Relaxed structures from a DFT study of 2H-MoTe2 (P63/mmc) with Br on 1.56% of the Te sites (4.1×10²⁰ cm⁻³); bulk layered crystal, periodic array of neutral dopants, at the undoped r2SCAN+rVV10 lattice

They can include metastable forms, forms that only their symmetry keeps from distorting, and reference structures, such as a clean host or a free molecule. Many lattices were held, and may come from another functional.

A doped cell (1 Br, 32 Mo and 63 Te atoms, net moment 1 μB), relaxed in r2SCAN+rVV10 on the undoped crystal's lattice:
96
Lattice="7.0844 -12.2706 0 -7.0844 -12.2706 0 0 0 -14.1809" pbc="T T T"
Te -0.001 -20.449 -12.431
Te -1.772 -17.383 -12.426
Te 1.77 -17.384 -12.429
Te -3.543 -14.317 -12.426
Te -0.001 -14.316 -12.429
Te 3.541 -14.316 -12.428
Te -5.312 -11.25 -12.431
Te -1.772 -11.249 -12.429
Te 1.77 -11.249 -12.428
Te 5.312 -11.249 -12.432
Te -3.545 -8.182 -12.427
Te -0.002 -8.182 -12.428
Te 3.541 -8.182 -12.427
Te -1.773 -5.113 -12.428
Te 1.769 -5.114 -12.43
Te -0.002 -2.045 -12.427
Mo -0.001 -22.496 -10.639
Mo -1.771 -19.431 -10.63
Mo 1.768 -19.428 -10.63
Mo -3.546 -16.363 -10.631
Mo 0.001 -16.36 -10.631
Mo 3.54 -16.362 -10.631
Mo -5.315 -13.291 -10.63
Mo -1.77 -13.293 -10.631
Mo 1.77 -13.294 -10.631
Mo 5.312 -13.291 -10.631
Mo -3.544 -10.228 -10.63
Mo -0.002 -10.226 -10.631
Mo 3.543 -10.227 -10.631
Mo -1.773 -7.159 -10.631
Mo 1.769 -7.158 -10.632
Mo -0.001 -4.092 -10.632
Te -0.001 -20.458 -8.834
Te -1.772 -17.384 -8.836
Te 1.77 -17.384 -8.832
Te -3.543 -14.316 -8.836
Te -0.001 -14.316 -8.834
Te 3.542 -14.315 -8.835
Te -5.32 -11.245 -8.834
Te -1.772 -11.249 -8.832
Te 1.771 -11.249 -8.835
Te 5.318 -11.245 -8.835
Te -3.545 -8.182 -8.835
Te -0.001 -8.181 -8.835
Te 3.54 -8.182 -8.836
Te -1.773 -5.113 -8.835
Te 1.769 -5.114 -8.834
Te -0.002 -2.046 -8.836
Te -1.8 -19.415 -5.383
Te -0.008 -16.361 -5.35
Te -5.316 -13.324 -5.383
Te -1.775 -13.299 -5.35
Te -1.763 -7.153 -5.359
Te 1.76 -19.429 -5.32
Te -3.546 -16.363 -5.348
Te 3.543 -16.36 -5.347
Te 1.77 -13.294 -5.343
Te 5.323 -13.278 -5.345
Te -3.548 -10.235 -5.32
Te 0.001 -10.225 -5.347
Te 3.56 -10.225 -5.345
Te 1.774 -7.165 -5.336
Te -0.005 -4.084 -5.336
Br 0.029 -22.48 -5.186
Mo -1.782 -17.396 -3.555
Mo 1.763 -17.366 -3.553
Mo -3.559 -14.318 -3.555
Mo -0.009 -14.321 -3.551
Mo 3.554 -14.311 -3.554
Mo -1.761 -11.263 -3.553
Mo 1.781 -11.24 -3.554
Mo -0.084 -20.381 -3.537
Mo -5.295 -11.356 -3.537
Mo 5.334 -11.236 -3.548
Mo -3.509 -8.161 -3.548
Mo -0.009 -8.179 -3.548
Mo 3.565 -8.183 -3.546
Mo -1.774 -5.121 -3.548
Mo 1.773 -5.111 -3.549
Mo 0.009 -2.024 -3.546
Te 0.041 -22.472 -1.755
Te 1.766 -19.427 -1.769
Te -3.542 -16.361 -1.756
Te -0.007 -16.362 -1.753
Te 3.539 -16.357 -1.754
Te -1.776 -13.299 -1.753
Te 1.772 -13.293 -1.763
Te 5.316 -13.271 -1.756
Te -3.543 -10.231 -1.769
Te 0.002 -10.23 -1.754
Te 3.563 -10.234 -1.756
Te 1.772 -7.163 -1.758
Te -0.004 -4.087 -1.758
Te -1.791 -19.405 -1.715
Te -5.303 -13.322 -1.715
Te -1.763 -7.153 -1.735

A doped cell (1 Br, 32 Mo and 63 Te atoms), relaxed in r2SCAN+rVV10 on the undoped crystal's lattice:
96
Lattice="7.0844 -12.2706 0 -7.0844 -12.2706 0 0 0 -14.1809" pbc="T T T"
Te 0 -20.449 -12.432
Te -1.771 -17.383 -12.427
Te 1.771 -17.383 -12.427
Te -3.542 -14.316 -12.427
Te 0 -14.316 -12.43
Te 3.542 -14.316 -12.427
Te -5.312 -11.249 -12.432
Te -1.771 -11.248 -12.427
Te 1.771 -11.248 -12.427
Te 5.312 -11.249 -12.432
Te -3.543 -8.181 -12.429
Te 0 -8.181 -12.43
Te 3.543 -8.181 -12.429
Te -1.771 -5.113 -12.43
Te 1.771 -5.113 -12.43
Te 0 -2.044 -12.429
Mo 0 -22.496 -10.639
Mo -1.769 -19.431 -10.631
Mo 1.769 -19.431 -10.631
Mo -3.544 -16.362 -10.63
Mo 0 -16.359 -10.631
Mo 3.544 -16.362 -10.63
Mo -5.314 -13.29 -10.631
Mo -1.77 -13.294 -10.631
Mo 1.77 -13.294 -10.631
Mo 5.314 -13.29 -10.631
Mo -3.545 -10.226 -10.631
Mo 0 -10.224 -10.63
Mo 3.545 -10.226 -10.631
Mo -1.771 -7.158 -10.632
Mo 1.771 -7.158 -10.632
Mo 0 -4.091 -10.632
Te 0 -20.458 -8.833
Te -1.771 -17.385 -8.835
Te 1.771 -17.385 -8.835
Te -3.543 -14.315 -8.835
Te 0 -14.316 -8.833
Te 3.543 -14.315 -8.835
Te -5.32 -11.244 -8.833
Te -1.772 -11.248 -8.835
Te 1.772 -11.248 -8.835
Te 5.32 -11.244 -8.833
Te -3.543 -8.181 -8.835
Te 0 -8.179 -8.834
Te 3.543 -8.181 -8.835
Te -1.77 -5.113 -8.834
Te 1.77 -5.113 -8.834
Te 0 -2.044 -8.835
Te 0 -16.358 -5.356
Te -1.769 -13.294 -5.356
Te 1.769 -13.294 -5.356
Te -1.764 -19.433 -5.346
Te 1.764 -19.433 -5.346
Te -3.544 -16.362 -5.349
Te 3.544 -16.362 -5.349
Te -5.314 -13.285 -5.346
Te 5.314 -13.285 -5.346
Te -3.55 -10.229 -5.346
Te 0 -10.223 -5.349
Te 3.55 -10.229 -5.346
Te -1.779 -7.162 -5.34
Te 1.779 -7.162 -5.34
Te 0 -4.081 -5.34
Br 0 -22.496 -5.207
Mo -1.766 -17.382 -3.556
Mo 1.766 -17.382 -3.556
Mo -3.538 -14.312 -3.556
Mo 0 -14.316 -3.555
Mo 3.538 -14.312 -3.556
Mo -1.773 -11.253 -3.556
Mo 1.773 -11.253 -3.556
Mo 0 -20.468 -3.545
Mo -5.328 -11.24 -3.545
Mo 5.328 -11.24 -3.545
Mo -3.561 -8.191 -3.544
Mo 0 -8.184 -3.547
Mo 3.561 -8.191 -3.544
Mo -1.774 -5.111 -3.547
Mo 1.774 -5.111 -3.547
Mo 0 -2.024 -3.544
Te -1.756 -19.426 -1.753
Te 1.756 -19.426 -1.753
Te -3.537 -16.358 -1.754
Te 0 -16.358 -1.754
Te 3.537 -16.358 -1.754
Te -5.303 -13.281 -1.753
Te -1.769 -13.295 -1.754
Te 1.769 -13.295 -1.754
Te 5.303 -13.281 -1.753
Te -3.548 -10.24 -1.753
Te 0 -10.231 -1.754
Te 3.548 -10.24 -1.753
Te -1.776 -7.161 -1.751
Te 1.776 -7.161 -1.751
Te 0 -4.084 -1.751
Te 0 -22.496 -1.718
